| formula | space group | system | measured | functional | remark | result |
|---|---|---|---|---|---|---|
| Sc6WO12 | R-3 | - | - | r2SCAN meta-GGA | - | ε_inf 4.96; lowest zone-centre optical mode frequency 154 cm⁻¹; maximum phonon frequency ω_max at Γ (with NAC) 835 cm⁻¹ |
| InTi2O5 | C2/m | - | - | r2SCAN meta-GGA | - | mean atomic volume 12.6 Å3/atom |
| Al7BN8 | Cm | - | - | r2SCAN meta-GGA | - | proportion of the positive part of the thermal expansion coefficient α at 300 K cancelled by phonons with Grüneisen parameter γ < 0, from the r2SCAN functional 2 %; fully quasi-harmonic mean linear thermal expansivity at T = 300 K computed with r2SCAN 3.6 ×10⁻⁶ K⁻¹ |
| SrC2N4H2 | C2/c | - | - | r2SCANh | - | ε_inf 2.82; lowest zone-centre optical mode frequency 98 cm⁻¹; maximum phonon frequency ω_max at Γ (with NAC) 3474 cm⁻¹ |
| Ac2Rh3PdGe4 | P-4m2 | - | - | r2SCAN meta-GGA | - | net magnetization 0.00 μB per atom |
| L21 Ru2TiGe (311) surface | - | - | - | r2SCAN meta-GGA | - | workfunction 3.62 eV |
| MgZr(BO3)2 | R-3 | temperature: 300 | - | r2SCAN meta-GGA | - | maximum directional lattice thermal conductivity at 300 K from the Boltzmann transport equation with r2SCAN 9.94 W/m-K; lattice contribution to the thermal conductivity at 300 K (directional average, single isotope per element, r2SCAN + BTE) 9.52 W/m-K; four-phonon (4ph) share of scattering among the phonons responsible for heat transport at 300 K from the Peierls–Boltzmann equation in r2SCAN 3.9 %; κ-weighted median phonon MFP (r2SCAN, BTE, 300 K) 31.2 nm; aa component of the lattice thermal conductivity tensor at 300 K (BTE with r2SCAN force constants) 9.94 W/m-K; b-axis lattice thermal conductivity at 300 K from the Boltzmann transport equation with r2SCAN 9.94 W/m-K |
| GaSi2Se | P-3m1 | temperature: 300 | - | r2SCAN+rVV10 | - | c-axis phonon thermal conductivity κ_ph at T = 300 K (Boltzmann transport equation, r²SCAN meta-GGA) 0.96 W/m-K |
| KBiTi2O6 | I4mm | - | K0.5Bi0.5TiO3 (alloy, tetragonal, P4mm): density = 5.77 g/cm³ (ceramic, 298 K, X-ray density, powder XRD Rietveld) | r2SCAN meta-GGA | - | theoretical density 5.61 g/cc; cohesive energy of the solid 5.61 eV/atom |
| MgAl3GeN5 | P2_1 | - | - | DFT (PBEsol) | - | formation enthalpy -1.14 eV/atom |
| chalcopyrite ZnSnP2 (102) surface | - | - | - | r2SCAN meta-GGA | - | surface formation energy 0.87 J/m² |
| LiHf3N4 | I-43m | - | - | r2SCAN meta-GGA | - | mean atomic volume 11.3 Å3/atom |
| ordered Cd0.5Zn0.5As2 | F222 | - | - | r2SCANh | - | mean atomic volume 23.3 Å3/atom |
| CoBe2 | P-62m | - | - | r2SCAN meta-GGA | - | net magnetization 0.00 μB per atom |
| FeOsAs4 | P2/m | - | - | r2SCAN meta-GGA | - | mean atomic volume 16.1 Å3/atom |
| Sn3TaO8 | Immm | - | - | r2SCAN meta-GGA | - | theoretical density 7.57 g/cc; energy above the convex hull of competing phases 98 meV atom⁻¹; cohesive energy of the solid 5.47 eV/atom; DOS at E_F 0.16 per eV per atom |
| PbVO3 | P2_1/m | - | - | r2SCAN+U | - | formation enthalpy -2.08 eV/atom |
| kolymite (Cu7Hg6) | - | - | - | r2SCAN meta-GGA | - | formation enthalpy 0.16 eV/atom |
| Cu9Be4AuSi4B2S20 | I-4 | - | - | r2SCAN meta-GGA | - | formation enthalpy -0.63 eV/atom |
| rhombohedral Sb2Se3 | R-3m | - | Sb2Se3 (Pnma): volume = 27.09 Å³/atom (diffraction) | r2SCAN+rVV10 | - | mean atomic volume 27.2 Å3/atom |
| TbB3O6 | Pbcn | - | - | r2SCAN, quasi-harmonic to first order | - | α_c (300 K, r²SCAN) 4.7 ×10⁻⁶ K⁻¹ |
| MnFe2O5 | C2/c | double counting: following, bands: pbesol, kelvin: 600, wavelength: 633 | - | PBEsol+DMFT at 600 K with no U on the anions, paramagnetic, at long wavelengths | - | long-wavelength refractive index from DMFT 2.50 |
| Ba2Mn3GaAs4 | C222 | - | - | r2SCAN meta-GGA | - | net magnetization 0.50 μB per atom |
| PtGa2V2Te7 | P3m1 | temperature: 300 | - | r2SCAN+D4 | - | four-phonon (4ph) share of scattering among the phonons responsible for heat transport at 300 K from the Peierls–Boltzmann equation in r2SCAN 8.3 %; κ-weighted median phonon MFP (r2SCAN, BTE, 300 K) 71.3 nm |
| BaCu6Au2Te3 (102) surface | P4mm | - | - | r2SCAN meta-GGA | - | surface formation energy 0.45 J/m² |
| ZnAlNOF6 | P3 | - | - | HSE06+D3 | - | formation enthalpy -2.33 eV/atom |
| PtSiS (201) surface | P2_13 | - | - | r2SCAN meta-GGA | may be polar | surface formation energy 1.50 J/m² |
| Pr4BiPdSe3 | Amm2 | - | - | r2SCAN+rVV10, for the best-conducting or the mean polarisation | above a zero of ε1 at 1.54 eV that is too damped to count | lowest plasmon excitation energy (polarization-averaged or polarized along the best-conducting direction) 13.97 eV |
| ReOs2Al3Ge2 | P4/mmm | - | - | Meep, on r2SCAN | - | image contrast of the mask's dense lines 94.8 %; mask ΔBF between two pitches 4.4 nm |
| K3Ga3Sn12Ge8 | Pm-3n | (100) surface | - | r2SCAN meta-GGA | - | surface formation energy 0.72 J/m² |
| calcite LuBO3 | R-3c | - | - | PBE0 | - | ε_inf 3.11; lowest zone-centre optical mode frequency 109 cm⁻¹; maximum phonon frequency ω_max at Γ (with NAC) 1399 cm⁻¹ |
| LiNdTe5Se | P21/m | - | - | vdW-DF3-opt2 | - | formation enthalpy -0.73 eV/atom |